Calculated properties

PbGeO2 [Cmc21] / MACE-MPA-0 (machine-learned potential) / min. optical phonon freq. at Γ (imag. as negative): -88.42 cm-1
FeCr3S8 [R-3] / MACE-MPA-0 (machine-learned potential) / min. optical phonon freq. at Γ (imag. as negative): 156.0 cm-1
t-HfO2, biaxially strained by -1% in the (110) plane / PBE / min. optical phonon freq. at Γ (imag. as negative): 65.62 cm-1 / average high-frequency dielectric constant: 5.044; vs experiment: unstrained HfO2 (phase not stated): electronic permittivity 4 (refractive index squared)
YInGa2O6 [Cm] / SevenNet-l3i5 (machine-learned potential) / min. optical phonon freq. at Γ (imag. as negative): 73.11 cm-1
NiCu2Zn [P4/mmm], [001] axis strained uniaxially by -1.5% / PBE / min. optical phonon freq. at Γ (imag. as negative): 159.9 cm-1
C, two-dimensional crystal / RPBE / min. optical phonon freq. at Γ (imag. as negative): 858.5 cm-1
cubic perovskite SrTiO3 / PBE / min. optical phonon freq. at Γ (imag. as negative): -123.9 cm-1 / average high-frequency dielectric constant: 6.198; vs experiment: electronic permittivity 5.1 (cubic perovskite, single crystal, ellipsometry)
MgZn2O3 [Imm2], biaxially strained by +2% in the (001) plane / PBE / min. optical phonon freq. at Γ (imag. as negative): 122.2 cm-1 / average high-frequency dielectric constant: 4.152 / directionally averaged long-wavelength refractive index: 2.038
NaNO2 [Imm2], [010] axis strained uniaxially by +1% / PBE / min. optical phonon freq. at Γ (imag. as negative): 122.4 cm-1 / average high-frequency dielectric constant: 2.201 / directionally averaged long-wavelength refractive index: 1.484; vs experiment: unstrained NaNO2 (Imm2): refractive index 1.411 (single crystal, middle principal value, typical value)
Cs2CuGaI6 [Fm-3m] / PET-MAD-S 1.6 (machine-learned potential) / min. optical phonon freq. at Γ (imag. as negative): -26.12 cm-1
GaSb, two-dimensional crystal / PET-OMat-S (machine-learned potential) / min. optical phonon freq. at Γ (imag. as negative): -97.29 cm-1
CaZnO2 [P-6m2] / PBEsol / min. optical phonon freq. at Γ (imag. as negative): -131.3 cm-1
Mg2SSe [P4/mmm] / PBE / min. optical phonon freq. at Γ (imag. as negative): 107.0 cm-1
PbSi2Ge3 [I-4m2] / SevenNet-l3i5 (machine-learned potential) / min. optical phonon freq. at Γ (imag. as negative): 59.58 cm-1
ZrPt2Si3 [Pmc2_1] / PET-OMat-S (machine-learned potential) / min. optical phonon freq. at Γ (imag. as negative): 18.90 cm-1
wurtzite CdTe [P6_3mc] / Stillinger-Weber (force field) / min. optical phonon freq. at Γ (imag. as negative): 53.28 cm-1